Crystal & Space group & measured & Method & Result \\
\hline
tetragonal Ca2 Cl2 Cu2 O4 Yb1 & I4/mmm, no. 139 & - & r2SCAN & states at Fermi level with spin-orbit coupling 0.59 per eV per atom \\
rhombohedral Al1 La1 Mg2 Pt4 & R$\bar{3}$m, no. 166 & - & r2SCAN & states at the Fermi level 0.40 per eV per atom \\
monoclinic C$_{11}$H$_{7}$ClFN$_{3}$O & Cc, no. 9 & - & r2SCAN+rVV10 & electrons per atom (filled shells, N 2p) 3.5; band centre from the valence band top (filled shells, N 2p) -4.80 eV; electrons per atom (filled shells, Cl 3p) 5.0; band centre from the valence band top (filled shells, Cl 3p) -3.57 eV; electrons per atom (filled shells, F 2p) 5.3; band centre from the valence band top (filled shells, F 2p) -5.98 eV \\
triclinic Ca2 Sr13 & P$\bar{1}$, no. 2 & - & r2SCAN & bulk modulus 12 GPa \\
tetragonal Ag1 Pu1 Se2 & P$\bar{4}$2$_{1}$m, no. 113 & - & r2SCAN+rVV10 shifted to the HSE06 gap & theoretical onset above band gap 0.13 eV; onset of direct absorption at 10 per μm 2.10 eV; direct absorption at 589 nm 10 per μm; efficiency of an ideal solar cell 0.5 μm thick by direct absorption 25.5 % \\
rhombohedral Br2 Pt1 & R$\bar{3}$m, no. 166 & - & r2SCAN+rVV10 & mean Bader basin volume (Pt) 21.0 Å³; mean Bader basin volume (Br) 30.0 Å³ \\
monoclinic C$_{2}$H$_{14}$N$_{2}$O$_{16}$P$_{4}$Sc$_{2}$ & P2/c, no. 13 & volume 9.23 Å³/atom (173 K, diffraction) & r2SCAN+rVV10 & volume 9.1 Å³/atom \\
Y3Zr3IrTe2 & P-62m & - & r2SCAN & absorption of a small sphere in water (400 to 700 nm) 17 μm²/μm³; absorption of a small sphere in water (700 to 1350 nm) 5.5 μm²/μm³ \\
monoclinic Fe1 La1 O6 W1 & Pc, no. 7 & - & r2SCAN+U & electrons per atom (filled shells, W 5d) 2.9; band centre from the valence band top (filled shells, W 5d) -4.23 eV; electrons per atom (filled shells, O 2p) 4.9; band centre from the valence band top (filled shells, O 2p) -2.33 eV \\
rhombohedral As4 Ge1 Rh10 & R$\bar{3}$m, no. 166 & - & r2SCAN & states at the Fermi level 0.40 per eV per atom \\
ZrTi3As2P2 & P3m1 & - & r2SCAN & permittivity at 633 nm (ε1) 0.84; permittivity at 633 nm (ε2) 21 \\
monoclinic C$_{8}$H$_{6}$Br$_{2}$O$_{4}$ & P2$_{1}$/c, no. 14 & - & HSE06 & theoretical least direct gap 2.19 eV; theoretical band gap with spin-orbit coupling 2.09 eV \\
Zr4TiSiSb2 & I4/mcm & - & r2SCAN & colour CIELAB (L*) 72; colour CIELAB (a*) 2; colour CIELAB (b*) 5; colour CIELAB (C*) 5 \\
NbNi3Se4 & P-43m & - & HSE06 & sizes of the largest moments within atomic spheres (Ni) 0.95 μB \\
orthorhombic Cs1 Mg1 Pb1 Rb1 & Ama2, no. 40 & - & r2SCAN & electrons per atom (filled shells, Pb 6p) 4.0; band centre from the valence band top (filled shells, Pb 6p) -0.71 eV \\
tetragonal Ag1 C1 Fe1 La2 & P4/mmm, no. 123 & - & r2SCAN & elastic constant (C11) 155 GPa; elastic constant (C12) 38.5 GPa; elastic constant (C13) 31.1 GPa; elastic constant (C33) 199 GPa; elastic constant (C44) 25.7 GPa; elastic constant (C66) 24.8 GPa \\